Simulation summary

According to rev-vdW-DF2, Fe2SeTe (No. 99) ((001) biaxial strain, ε = -3.6%) has a lattice constant a of 3.436 Å, a unit-cell edge length c of 6.342 Å, a mass density of 7.059 g cm⁻³, an average distance from each atom to its closest neighbor of 2.428 Å, a min. Fe–1NN distance of 2.382 Å and a d_max from Fe to its first coordination shell of 2.567 Å.
At the PBE level, a 2D sheet of SnGeSb4Te8 shows a lattice constant a of 4.307 Å, a b-axis length of 7.471 Å, an average distance from each atom to its closest neighbor of 2.997 Å, a vertical distance between the top and bottom atoms of 11.34 Å, a min. Ge–1NN distance of 2.804 Å and a d_max from Ge to its first coordination shell of 2.838 Å.
According to PBEsol, HfTi3N4 (No. 123) has a lattice constant a of 3.052 Å, a unit-cell edge length c of 8.570 Å, a mass density of 7.864 g cm⁻³ and an average distance from each atom to its closest neighbor of 2.086 Å.
According to PBE, manganese diboride (No. 191) ((11-20) biaxial strain, ε = -3.6%) (remark: not the ground state) has a lattice constant a of 2.917 Å, a unit-cell edge length c of 2.827 Å, a mass density of 5.945 g cm⁻³, an average distance from each atom to its closest neighbor of 1.844 Å, a min. Mn–1NN distance of 2.173 Å and a d_max from Mn to its first coordination shell of 2.238 Å. Measurements on unstrained MnB2 (P6/mmm) find a = 3.009, c = 3.039 Å and a density of 5.3 g/cm³.
At the PBE+U level, Fe2RhO4 (Fd-3m) shows a lattice constant a of 8.686 Å.
According to PBEsol, a 2D sheet of W2ReMoO8 has a lattice constant a of 5.661 Å, a b-axis length of 9.727 Å, an average distance from each atom to its closest neighbor of 2.022 Å, a vertical distance between the top and bottom atoms of 2.435 Å, a min. O–1NN distance of 2.018 Å and a d_max from O to its first coordination shell of 2.047 Å.
At the PBE level, MgZnO2 (No. 156) (-1.6% uniaxial deformation along [11-20]) shows a lattice constant a of 3.302 Å, a unit-cell edge length c of 5.233 Å, a mass density of 4.135 g cm⁻³, an average distance from each atom to its closest neighbor of 1.991 Å, a min. O–1NN distance of 1.979 Å and a d_max from O to its first coordination shell of 2.007 Å.
According to PBEsol, Ni3Fe (No. 139) has a lattice constant a of 3.484 Å, a unit-cell edge length c of 6.970 Å, a mass density of 9.101 g cm⁻³, an average distance from each atom to its closest neighbor of 2.464 Å, a min. Ni–1NN distance of 2.464 Å and a d_max from Ni to its first coordination shell of 2.464 Å.
According to LDA, RbYAl8 (No. 12) ((010) biaxial strain, ε = +1%) has a lattice constant a of 12.10 Å, a b-axis length of 4.313 Å, a unit-cell edge length c of 8.635 Å, a mass density of 3.089 g cm⁻³, an average distance from each atom to its closest neighbor of 2.726 Å and a min. Rb–1NN distance of 3.385 Å.
At the r2SCAN level, Si11C (Cm) shows a lattice constant a of 13.85 Å, a b-axis length of 3.699 Å, a unit-cell edge length c of 8.899 Å, a mass density of 2.435 g cm⁻³, an average distance from each atom to its closest neighbor of 2.206 Å and a conventional unit-cell parameter β of 106.2 degrees.
According to r2SCAN, In3Cu5O4 (No. 5) ((001) biaxial strain, ε = -2%) has a lattice constant a of 6.007 Å, a b-axis length of 7.202 Å, a unit-cell edge length c of 9.126 Å, a mass density of 6.142 g cm⁻³, an average distance from each atom to its closest neighbor of 1.949 Å and a min. O–1NN distance of 1.810 Å.
According to PBE, GeSiO4 (No. 65) (at 8 gigapascals) has a lattice constant a of 6.050 Å, a b-axis length of 6.117 Å, a unit-cell edge length c of 2.785 Å, a mass density of 5.307 g cm⁻³, an average distance from each atom to its closest neighbor of 1.805 Å and a min. Si–1NN distance of 1.791 Å.
At the PBEsol level, W2Rh3Co3 (No. 38) shows a lattice constant a of 4.210 Å, a b-axis length of 5.294 Å, a unit-cell edge length c of 9.086 Å, a mass density of 13.99 g cm⁻³, an average distance from each atom to its closest neighbor of 2.553 Å and a min. Co–1NN distance of 2.523 Å.
At the PBEsol level, a 2D sheet of chromium sulfide bromide shows a lattice constant a of 3.488 Å, a b-axis length of 4.666 Å, an average distance from each atom to its closest neighbor of 2.400 Å and a vertical distance between the top and bottom atoms of 5.588 Å.
At the PBEsol level, HfZr3O8 (Pmm2) (+1.2% uniaxial strain along [001]) shows a lattice constant a of 3.574 Å, a b-axis length of 7.146 Å, a unit-cell edge length c of 5.226 Å, a mass density of 7.218 g cm⁻³, an average distance from each atom to its closest neighbor of 2.065 Å and a min. O–1NN distance of 2.057 Å.
At the PBE level, Mn3Fe3GaBi (P-6m2) shows a lattice constant a of 5.432 Å, a unit-cell edge length c of 4.239 Å, a mass density of 9.367 g cm⁻³, an average distance from each atom to its closest neighbor of 2.532 Å, a min. Ga–1NN distance of 2.699 Å and a d_max from Ga to its first coordination shell of 2.722 Å.
At the PBE level, YNiP (No. 194) shows a lattice constant a of 3.891 Å and a unit-cell edge length c of 15.49 Å.
According to PBE+D3(BJ), WSeTe (No. 6) has a lattice constant a of 6.094 Å, a b-axis length of 3.369 Å, a unit-cell edge length c of 13.45 Å, a mass density of 9.428 g cm⁻³, an average distance from each atom to its closest neighbor of 2.636 Å and a conventional unit-cell parameter β of 95.12 degrees.
According to r²SCAN+rVV10, PbBr2 (Cmce) (+3% biaxial strain in the (001) plane) has a lattice constant a of 4.592 Å, a b-axis length of 7.751 Å, a unit-cell edge length c of 12.43 Å, a mass density of 5.508 g cm⁻³, an average distance from each atom to its closest neighbor of 3.055 Å and a min. Br–1NN distance of 3.055 Å. In the lab, unstrained PbBr2 (Pnma) shows a density of 6.66 g/cm³.
At the PBEsol level, ZrHfO4 (No. 123) shows a lattice constant a of 3.574 Å, a unit-cell edge length c of 5.054 Å, a mass density of 8.585 g cm⁻³, an average distance from each atom to its closest neighbor of 2.186 Å, a min. Zr–1NN distance of 2.192 Å and a d_max from Zr to its first coordination shell of 2.192 Å.
At the PBE level, Mn3AlC (No. 221) (at 2.5 gigapascals) shows a lattice constant a of 3.788 Å, a mass density of 6.226 g cm⁻³, an average distance from each atom to its closest neighbor of 2.051 Å, a min. Al–1NN distance of 2.679 Å, a d_max from Al to its first coordination shell of 2.679 Å and a ΔV/V of -1.170 %. When Mn3AlC (Pm-3m) at ambient pressure is measured, a = 3.869 Å (powder, X-ray diffraction).
According to PBEsol, Sn4Ge3Si5 (Cm) (at 4 GPa) has a lattice constant a of 9.917 Å, a b-axis length of 4.074 Å, a unit-cell edge length c of 15.70 Å, a mass density of 4.597 g cm⁻³, an average distance from each atom to its closest neighbor of 2.424 Å and a min. Si–1NN distance of 2.369 Å.
According to PBE, HoNiGe3 (No. 65) has a lattice constant a of 4.084 Å, a b-axis length of 21.68 Å and a unit-cell edge length c of 4.085 Å.
At the PBEsol level, TaMnB4 (No. 186) (AFM, alternating (0001) planes) shows a lattice constant a of 2.990 Å, a unit-cell edge length c of 13.40 Å, a mass density of 8.931 g cm⁻³ and an average distance from each atom to its closest neighbor of 1.906 Å.